## vanadium monoselenide (Cmcm)
GGA-PBEsol results
maximum site-projected spin moment: 1.999 μ_B

## niobium diphosphide (C2/m)
GGA-PBEsol results
formation energy per atom: -0.80 eV atom⁻¹

## Co₅NiTi₄ (P4/mmm), +1.6% strain applied along the [100] axis
PET-OMat-S (machine-learned potential) results
strain energy Es: 0.824 meV/atom
stress along the uniaxial loading direction (positive for tension): 1.207 GPa

## C₆Si₂Ta₇W (Cm), uniaxial ε_[001] = +1.6%, ε⊥ = 0
GGA-PBE results
calculated VBM–CBM gap: 0.00 eV

## Y2Sc3N5 (R-3m), -1% uniaxial strain along [0001]
PET-OMAD-S (machine-learned potential) results
strain energy Es: 1.410 meV/atom
stress along the uniaxial loading direction (positive for tension): -3.517 GPa

## AlGaInSb₃ (Cm)
GGA-PBEsol results
remark: doubtful: the gap is so narrow that the bands may be inverted
CBM effective mass: 0.02 m_e

## GaInS₂, two-dimensional crystal, in the InGaSe₂ lattice
r²SCAN results
CBM effective mass: 0.22 m_e

## A15 SbV₃ (Pm-3n)
GGA-PBEsol results
density of electronic states g(E) within roughly 0.2 eV on either side of the Fermi level: 0.673 states/eV per atom

## GeSnTe₂, two-dimensional crystal
LDA results
ionization potential: 4.75 eV

## Se₄TaW, two-dimensional crystal
GGA-PBE results
average nearest-neighbor distance ⟨dNN⟩: 2.583 Å
vertical height h between the lowest and highest atoms: 3.776 Å
a-axis lattice constant: 3.303 Å
b lattice parameter: 6.111 Å
average nearest-neighbor distance at the 8-coordinate Ta site: 2.706 Å

## As₂PbRh (R3m), pressure: 4 GPa
GGA-PBE results
remark: doubtful: it relaxed to a cell whose proportions differ from the given one's by over 8%
volume per atom: 25.3 Å³/atom

## gallium nitride (P6₃/mmc)
HSE06@PBE results
calculated lowest direct bandgap: 2.426 eV
measured: GaN (wurtzite, P63mc): band gap 3.45 eV (298 K)

## strontium disilicide (R-3m)
GGA-PBEsol results
formation energy per atom: -0.35 eV atom⁻¹
measured: SrSi2 (I41/amd): formation enthalpy -120.9 kJ/mol (298 K, Knudsen effusion mass spectrometry and weight loss)

## CoMnTe₄Zr₁₂ (P-62m), +2% equibiaxial strain in (0001)
LDA results
a-axis lattice constant: 7.833 Å
unit-cell edge length c: 6.960 Å
volumetric mass density: 7.718 g cm⁻³
average nearest-neighbor distance ⟨dNN⟩: 2.777 Å
min. Mn–1NN distance: 2.556 Å
maximum distance from Mn to its first-shell neighbors: 2.556 Å

## CdHg₂Te₆Zn₃ (Cm)
PBE+D3 results
formation energy per atom: -0.29 eV atom⁻¹

## P2TaNbO8 (Pm)
GGA-PBE results
calculated lowest direct bandgap: 1.801 eV